Q: What does r2SCANh give for BaMn2P2 (space group I4/mmm)?
A: The volume per atom is 21.9 Å^3/atom.
When it is measured, the volume is 21.29 Å³/atom (diffraction).